Crystal, Symmetry, System, Method, Remark, Result, observed
strontium ruthenium cobalt arsenide (SrRuCoAs2), #119, "K substituting for Sr, sublattice concentration 1/5", r²SCAN, -, "near-Fermi-level density of states (DOS, window half-width ≈ 0.4 eV) 0.370 states/eV per atom", -
Mg-Fe compound MgFe2, #194, "neutral vacant Fe site (site 2 of 2), 36-atom supercell, Mg-rich conditions", PET-OMat-S (machine-learned potential), -, formation energy E_f 1.55 eV, -
Au-Ag-In compound Au3Ag6In2, #12, -, PET-OMAD-S (machine-learned potential), -, volume 17.4 A^3/atom, -
Hf6MoAl, I4/mmm, "(100) surface, 4.5 Å film", HSEsol, -, "near-Fermi-level density of states (DOS, window half-width ≈ 0.2 eV) 0.754 states/eV per atom", -
gold tin antimonide (AuSn4Sb), #15, -, HISS, -, calculated band gap 0.00 eV, -
ordered Mg0.5Hg0.5S, -, "(010) surface slab, about 9 Å thick, orientation given in the ordered crystal's axes, with zinc in place of the outermost mercury", HISS+SOC, -, E_vac − E_VBM 7.07 eV, -
strontium molybdenum fluoride (SrMoF6), #225, -, MACE-MPA-0 (machine-learned potential), -, G_Hill 20.42 GPa; Young's modulus E in the Hill approximation 53.81 GPa; C11 120.1 GPa; C12 13.58 GPa; C44 9.34 GPa; isotropic Poisson ratio (VRH) 0.317, -
TiF, R-3m, "sheet, 2 layers", HISS, -, "near-Fermi-level density of states (DOS, window half-width ≈ 0.2 eV) 0.242 states/eV per atom", -
barium platinum arsenide (BaPt2As2), #139, -, r²SCAN, -, calculated band gap 0.00 eV, -
VSnO2, R-3m, "(11-20) surface, 9.1 Å film", HSE06, -, work function Φ 3.76 eV, -
potassium gold chloride (KAuCl2), #194, "(11-20) surface, 5.0 Å thick layer", MS1, -, E_vac − E_VBM 6.28 eV, -
BiSbSc2, #194, "Cd substituting for Sc, sublattice concentration 1/16", N12, -, "near-Fermi-level density of states (DOS, window half-width ≈ 0.4 eV) 0.343 states/eV per atom", -
Mg-Ir-Zn compound MgIr2Zn6, #166, -, r2SCAN+SOC, doubtful: it includes the strain energy of another functional's geometry, ΔHf -0.20 eV atom⁻¹, -
Mg-La-Y compound Mg4LaY, #216, "Ca substituting for Y, sublattice concentration 1/8", r²SCAN, -, "near-Fermi-level density of states (DOS, window half-width ≈ 0.4 eV) 0.897 states/eV per atom", -
B20 NiSi, -, "Mg substituting for Ni, sublattice concentration 1/16", BEEF-vdW, doubtful: it includes the strain energy of another functional's geometry, substitution energy 2.31 eV, -
Fe-Al compound FeAl6, #63, -, LDA, -, "near-Fermi-level density of states (DOS, window half-width ≈ 0.4 eV) 0.341 states/eV per atom", -
V-Co-Au compound V2Co2Au, #127, -, MACE-MPA-0 (machine-learned potential), -, incompressibility 176 GPa, -
calcium titanium tungsten oxide (CaTi2WO8), #12, "(010) surface, 9.6 Å thick layer", r²SCAN, -, E_vac − E_VBM 7.29 eV, -
MnFePt2Ni4, Pmm2, "Pb substituting for Pt (next to 4 Mn, 6 Ni and 2 Pt), 1 in 8", PBEsol, doubtful, net magnetic moment of the simulation cell (spin only) 37.9 μB, -
Sc4AsTe4, I4/m, -, r2SCAN+SOC, -, ΔHf -1.40 eV atom⁻¹, -
titanium chromium germanide (Ti4CrGe3), #140, "(101) surface, 11.0 Å thick layer", PBEsol, doubtful, "near-Fermi-level density of states (DOS, window half-width ≈ 0.2 eV) 0.984 states/eV per atom; spin polarization near the Fermi level -0.59 %; largest on-site spin moment 1.460 μB", -
Nb-Mo-Pt compound Nb6Mo5Pt, #71, -, HSE12, -, "near-Fermi-level density of states (DOS, window half-width ≈ 0.4 eV) 0.394 states/eV per atom", -
SrCuP, P-6m2, -, r2SCAN+SOC, doubtful: it includes the strain energy of another functional's geometry, ΔHf -0.94 eV atom⁻¹, -
tungsten nitride (WN), #109, -, MACE-MPA-0 (machine-learned potential), -, volume 10.1 A^3/atom, WN (P-6m2): volume 10.23 Å³/atom (diffraction)
C2LiO6Sc, #148, "neutral vacant C site, 30-atom cell, chemical potentials of the pure elements", r²SCAN, -, formation energy E_f 7.76 eV, -
La-Zn-Al compound LaZnAl, #12, "(001) surface, 10.9 Å thick layer", LDA, -, work function Φ 2.91 eV, -
Al2InN2P, #8, "neutral interstitial P, 36-atom cell, chemical potentials of the pure elements", HSE06, doubtful: it includes the strain energy of another functional's geometry, formation energy E_f 3.81 eV, -
AgCl6Na2Sb, #146, "Mn substituting for Ag, sublattice concentration 1/4", r2SCAN+rVV10, -, calculated largest spacing between adjacent energy levels near the Fermi level 1.953 eV; calculated energy gap between occupied and unoccupied states 0.000 eV, -
titanium manganese antimonide (TiMnSb), #194, -, PBEsol, -, calculated band gap 0.00 eV, -
V-W-Ru compound VWRu, -, "(100) surface slab, t ≈ 8 Å, outermost Ru atoms replaced with Os", vdW-DF3-opt2, -, "near-Fermi-level density of states (DOS, window half-width ≈ 0.2 eV) 1.007 states/eV per atom", -
Sc-V-Fe compound ScVFe4, #216, "Ta substituting for Sc, sublattice concentration 1/4", PBEsol+DMFT, -, largest long-lived d-shell local moment in the paramagnetic state 1.003 μB; largest instantaneous d-shell moment m_inst 2.172 μB, -
gamma-Ge4O9Pb, -, -, r²SCAN, -, calculated largest spacing between adjacent energy levels near the Fermi level 4.343 eV; calculated energy gap between occupied and unoccupied states 4.343 eV, -